DFT results

CdBe3S3Se (P3m1, no. 156) by DFT-LDA -> calculated band gap 1.99 eV
CoPdSi2 (P21), +2.4% uniaxial strain along [100] by DFT-LDA -> V/N 12.0 Å³/atom
Fe2PtNi (Cmmm, no. 65), -1% (010) biaxial strain by GGA-PBE -> magnetization M 1.58 μ_B/atom
TaMo (Cmmm, no. 65) by r²SCAN -> theoretical density 13.72 g/cm3, mean nearest-neighbour distance 2.730 Å, length of lattice vector a 3.202 Å, unit cell dimension b 4.621 Å, unit cell dimension c 13.58 Å, avg. NN distance at the Ta site (8 neighbors) 2.825 Å
NaYZr2O6 (Amm2, no. 38), input structure: Amm2 (No. 38) by optB88-vdW -> calculated band gap 3.45 eV
C15 LaIr2, under uniaxial strain of +2.4% in the [110] direction, other dimensions fixed by GGA-PBEsol (remark: doubtful) -> DOS near EF (about ±0.2 eV) 0.569 states/eV per atom
Co2PtPdSi2 (P-4m2, no. 115), uniaxial strain ε = +3% along [001] by PET-OMAD-S (machine-learned potential) -> V/N 13.5 Å³/atom
Ga2ScInO6 (R3) by GGA-PBEsol -> calculated band gap 2.83 eV
BaSrZr2O6 (P4/mmm, no. 123), +3% (001) biaxial strain by GGA-PBEsol -> strain energy per atom 26.77 meV/atom, mean in-plane stress σ∥ (positive = tensile) 9.589 GPa
BeBr2 (P3121, no. 152) by HSE06@PBE -> calculated lowest direct bandgap 6.238 eV
Mg2ScPO2 (I4/mmm, no. 139) by GGA-PBEsol -> ΔEf -2.22 eV atom⁻¹
hcp Ru (P63/mmc) by MACE-MPA-0 (machine-learned potential) (remark: without LO-TO splitting) -> highest optical phonon frequency at Γ 201 cm^-1
Cu6TeSe5 (P3m1), +1% biaxial strain in the (0001) plane by PET-MAD-S 1.6 (machine-learned potential) -> V/N 20.8 Å³/atom
Cd2SeTe (P3m1) by TASK -> calculated band gap 1.52 eV
Nb3CrN4 (Imm2, no. 44), -0.5% (010) biaxial strain by CHGNet 0.3.0 (machine-learned potential) -> strain energy per atom 0.739 meV/atom, mean in-plane stress σ∥ (positive = tensile) -2.347 GPa
Si2C3 (I-4m2), -1.2% uniaxial strain along [001] by GGA-PBEsol -> average electron effective mass 0.36 m_e
GdCo5 (P6/mmm, no. 191) by GGA-PBEsol (remark: not the ground state) -> V/N 13.2 Å³/atom [measured: volume 14.12 Å³/atom (diffraction)]
SnSi3 (P-4m2) by GGA-PBEsol -> length of lattice vector a 4.024 Å, unit cell dimension c 5.737 Å, theoretical density 3.627 g/cm3, mean nearest-neighbour distance 2.432 Å
ScInN2 (Amm2, no. 38) by r²SCAN -> average electron effective mass 0.40 m_e
Al2PAs (R3m) by PBE+D3 -> direction-averaged hole mass mh (harmonic mean) 0.285 m_e, Hill shear modulus 44.53 GPa, Young's modulus E in the Hill approximation 111.9 GPa, elastic stiffness coefficient c11 144.6 GPa, elastic stiffness coefficient c12 47.30 GPa
diamond cubic Si (Fd-3m, no. 227) by GW (G₀W₀@PBE) -> calculated band gap 1.12 eV [measured: band gap 1.12 eV (adamantine, 300 K)]
TiGa3 (Pm-3m, no. 221) by PET-OMat-S (machine-learned potential) (remark: without LO-TO splitting) -> highest optical phonon frequency at Γ 235 cm^-1
KScSn2O6 (Pmm2) by r²SCAN -> average electron effective mass 0.32 m_e
LaNiHgSi (Cmmm, no. 65) by GGA-PBE -> DOS near EF (about ±0.2 eV) 0.677 states/eV per atom